With HISS+SOC, we obtain for AsCa2NaRbSb in P4mm a calculated band gap of 1.6 eV.

Calculations on ordered Cd0.5Hg0.5S in Cm with HSE06 yield a calculated band gap of 1.2 eV.

Calculations on AgNaO2 in C2/c with HSE06 yield a calculated band gap of 2.8 eV.

With HSE06, we obtain for C2MgO6Pb in R-3 (on the lattice of BaMgC2O6) a calculated band gap of 5.6 eV.

With LDA (VWN), we obtain for perovskite KZnF3 in Pm-3m a calculated band gap of 3.6 eV.

Calculations on ordered Sn0.25Ge0.75S2 in C2 with LDA (remark: doubtful: it relaxed to a cell whose proportions differ from the given one's by over 8%) yield a calculated band gap of 2.0 eV.

Calculations on GaI2InSe2 in Cm (-1.5% biaxial strain in the (010) plane) with r2SCAN yield a calculated band gap of 1.4 eV.

With HSE06, we obtain for F6GaLa in R-3 (on the lattice of LaRhF6) a calculated band gap of 9.0 eV.

Calculations on Al3N2P in Imm2 (+1.6% biaxial strain in the (001) plane) with HSE06 yield a calculated band gap of 0.6 eV.

With HSE06, we obtain for BaS4SrTi in P21/m a calculated band gap of 3.2 eV.

With r2SCAN, we obtain for cubic antiperovskite Mg3NSb a calculated band gap of 1.2 eV. In the lab, Mg3NSb (Pm-3m) shows a smallest direct gap of 1.3 eV (film, 295 K, optical absorption onset).

Calculations on Al2O6SnSr in R3 with HSE06 yield a calculated band gap of 4.0 eV.